First-principles data

| formula | symmetry | case | method | remark | result | experiment |
|---|---|---|---|---|---|---|
| Tl2S | P63/mmc | - | HSE06+D3 | - | density 8.36 g/cm³; energy above competing phases 32 meV/atom | Tl2S (R-3): density = 8460 kg/m³ (298 K) |
| GdAlNb2O6 | C2/m | - | DFT-HSE06 | - | calculated band gap 2.46 eV | - |
| hexagonal hafnium mononitride | P63/mmc, hexagonal | - | DFT-r2SCAN | - | volume 11.6 Å³/atom | HfN (Fm-3m): volume = 11.53 Å³/atom (diffraction) |
| cubic InMgAc2 | Fm-3m, cubic | - | DFT-PBEsol | - | shear modulus 20 GPa; Young's modulus 51 GPa | - |
| NaZnP | P4/nmm | - | DFT-r2SCAN | - | energy of formation -0.53 eV/atom | - |
| rhombohedral MgSi2P2Cl2 | R-3m, rhombohedral | - | r2SCAN+rVV10 | - | bulk modulus 34 GPa | - |
| tetragonal Y4AsSe3 | P4/mmm, tetragonal | - | DFT-r2SCAN | - | bulk modulus 83 GPa | - |
| rhombohedral VMg3O4 | R-3m, rhombohedral | - | r2SCAN+U | - | free path beyond which half of the heat is carried at 300 K by the Boltzmann equation in r2SCAN+U 24.5 nm; share of the heat-carrying phonons' scattering that is by four-phonon collisions at 300 K by the Boltzmann equation in r2SCAN+U 8.3 % | - |
| rhombohedral In4MgP4Te | R3m, rhombohedral | - | r2SCAN+rVV10 | - | bulk modulus 63 GPa | - |
| rhombohedral In2LiN2 | R-3m, rhombohedral | - | r2SCAN+rVV10 | - | net moment 0.00 μB/atom | - |
| magnetite (ferrosoferric oxide) | Fd-3m, cubic | - | DFT-r2SCAN | - | net moment 0.57 μB/atom | saturation moment per atom = 0.586 μB (magnetite, 0 K) |
| rhombohedral ordered Mg0.5Cd0.5Te | R3m, rhombohedral | - | r2SCAN+rVV10 | - | density 4.79 g/cm³; energy above competing phases 2 meV/atom; cohesive energy 2.81 eV/atom | - |
| triclinic W3Si2O13 | P1, triclinic | - | r2SCAN+U, of the electrons alone, at long wavelengths | - | birefringence 0.263; refractive index 2.022 | - |
| orthorhombic Fe3MnO5 | Cmcm, orthorhombic | - | r2SCAN+U | the magnetic order is undecided | largest atomic moment 4.15 μB; magnetisation 0.00 T; lead of parallel spins over the best other order -111 meV per magnetic atom | - |
| orthorhombic NbCa6O8 | Cmmm, orthorhombic | gap: G0W0, wavelength: 589, thickness: 500 | DFT-r2SCAN | - | calculated Kane energy of the transition across the least direct gap 0.00 eV | - |
| hexagonal In19Pt8Sc3 | P63/mmc, hexagonal | element: Sc | a learned potential, harmonic, on a structure that the potential relaxed and DFT didn't | - | lowest optical phonon at Γ (negative if imaginary) by a learned potential 30 cm⁻¹; highest phonon at Γ without the LO shift by a learned potential 214 cm⁻¹; lowest phonon among the waves that double the cell (negative if imaginary) by a learned potential 17 cm⁻¹; most imaginary phonon (negative, or 0 if there is none) by a learned potential 0 cm⁻¹; top of the phonon spectrum by a learned potential 214 cm⁻¹; mean phonon frequency by a learned potential 117 cm⁻¹ | - |
| tetragonal ZnSb2 | P41212, tetragonal | temperature: 600, carriers: electrons, doping: 19 | DFT-r2SCAN | - | rate at which polar phonons scatter electrons in the pure crystal at 600 K 13.2 per ps; electrons' deformation potential 1.6 eV; electronic permittivity, as AMSET was given it 12.9 | - |
| Y2W3O12 | P-1 | gap: HSE06, wavelength: 420, thickness: 500 | DFT-r2SCAN | - | calculated Kane energy of the transition across the least direct gap 0.03 eV | - |
| trigonal Hf3C2 | P-3m1, trigonal | (0001) facet | r2SCAN+D4 | - | work function 4.75 eV | - |
| hexagonal InHfLuN | P63mc, hexagonal | - | DFT-PBEsol | - | bulk modulus 128 GPa | - |
| Ta3ReC2 | P4mm | - | DFT-r2SCAN | - | energy of formation -0.55 eV/atom | - |
| monoclinic divanadium hydride | C2/m, monoclinic | - | DFT-r2SCAN | - | energy of formation -0.17 eV/atom | - |
| monoclinic Mo4NbN3 | C2/m, monoclinic | - | DFT (LDA) | - | shear modulus 159 GPa; Young's modulus 410 GPa | - |
| RuBe3 | Pmmn | (101) surface | DFT-r2SCAN | - | surface energy 2.50 J/m2 | - |
| Ge2Si4As | P-3m1 | - | r2SCAN+D4 | - | shear modulus 40 GPa; Young's modulus 98 GPa | - |
| ScGa2 | Cmcm | (130) surface | r2SCAN+rVV10 | - | work function 4.33 eV | - |
| rhombohedral AlInO3 | R3c, rhombohedral | (11-20) facet | DFT-r2SCAN | - | ionization energy 6.83 eV | - |
| hexagonal ordered Ba0.5Ca0.5Ag2 | P6/mmm, hexagonal | spin-orbit: if heavy | isotropic Eliashberg theory in r2SCAN | - | superconducting temperature by isotropic Eliashberg theory 0.0 K | - |
| orthorhombic Ir5Sc2Ge | Pbam, orthorhombic | - | DFT-r2SCAN | - | density 15.51 g/cm³; cohesive energy 6.71 eV/atom; states at Fermi level 0.252 per eV per atom | - |
| trigonal LiGeS | P-3m1, trigonal | - | DFT-HSE06 | - | calculated band gap 0.41 eV | - |
| hexagonal ScTlSe2 | P63/mmc, hexagonal | - | r2SCAN+rVV10 | - | shear modulus 29 GPa; Young's modulus 72 GPa | - |
| ZrRuOsSi | P4/nmm | - | DFT-r2SCAN | - | bulk modulus 248 GPa | - |